{"formula": "orthorhombic Ag₂SO₄ (001)", "case": "d_slab = 15.3 Å", "xc": "PBE", "ionization energy [eV]": 6.09}
{"formula": "RbBiO₂ (001)", "sg": "C2/c", "case": "d_slab = 7.6 Å", "xc": "r²SCAN+D3(BJ)", "ionization energy [eV]": 4.49}
{"formula": "CsCNS (100)", "sg": "Pnma", "case": "d_slab = 11.9 Å", "xc": "HSE06@PBE", "ionization energy [eV]": 6.26}
{"formula": "hexagonal diamond Sn (0001)", "sg": "P6₃/mmc", "case": "H-capped slab of thickness 15.1 Å", "xc": "PBE", "ionization energy [eV]": 4.42}
{"formula": "Ge₂SSe", "case": "two-dimensional (2D) nanosheet", "xc": "LDA", "ionization energy [eV]": 4.48}
{"formula": "matlockite (PbFCl)", "case": "(100)-oriented surface, d_slab = 10.2 Å", "xc": "RPBE", "ionization energy [eV]": 6.23}
{"formula": "δ-GaSe", "sg": "P63mc", "case": "sheet, 1 layer", "xc": "r²SCAN+D3(BJ)", "ionization energy [eV]": 6.06, "experiment": "GaSe (P-6m2): ionisation energy = 5.4 eV (ultraviolet photoemission in ultrahigh vacuum)"}
{"formula": "CaHCl", "sg": "P63/mmc", "case": "(11-20) surface, 7.7 Å film", "xc": "HSE06@PBE", "ionization energy [eV]": 5.82}
{"formula": "GeSc2SeTe3", "sg": "Imm2", "case": "(100) surface, 5.8 Å film", "xc": "LDA", "ionization energy [eV]": 5.26}
{"formula": "brucite H₂MgO₂", "sg": "P3̄m1", "case": "two-dimensional (2D) nanosheet, 4L", "xc": "r²SCAN+rVV10", "ionization energy [eV]": 4.71}
{"formula": "YZnAsO (100)", "sg": "P4/nmm", "case": "d_slab = 7.9 Å", "xc": "LDA", "ionization energy [eV]": 3.71}
{"formula": "SnS", "sg": "Pnma", "case": "(110) surface, 7.5 Å film", "xc": "HSE06@PBE", "ionization energy [eV]": 5.52, "experiment": "SnS (Pnma): ionisation energy = 4.71 eV (single crystal, 300 K, XPS)"}
{"formula": "LiSbTe₂ (101̄0)", "sg": "P3̄m1", "case": "d_slab = 11.1 Å", "xc": "optB88-vdW", "ionization energy [eV]": 5.24}
{"formula": "SiO₂", "case": "slab model of the (110) surface, ~11 Å thick, outermost O replaced by S", "xc": "LDA", "ionization energy [eV]": 7.22}
{"formula": "SnSiO₄ (110)", "sg": "I4₁/amd", "case": "d_slab = 9.3 Å", "xc": "PBE", "ionization energy [eV]": 7.88}
{"formula": "SiC (112̄0)", "sg": "R3̄m", "case": "d_slab = 13.9 Å", "xc": "HSE06", "remark": "doubtful: the step to a band edge, which was taken from another method's bands, may not hold here", "ionization energy [eV]": 5.12, "experiment": "SiC (cubic, F-43m): ionisation energy = 7 eV (photoemission threshold)"}